Calculated properties

In the lab, HfSi (Pnma) shows a volume of 16.97 Å³/atom (diffraction). With PET-OMAD-S (machine-learned potential), we obtain for HfSi (space group Cmcm) a volume of 16.7 Å³ per atom.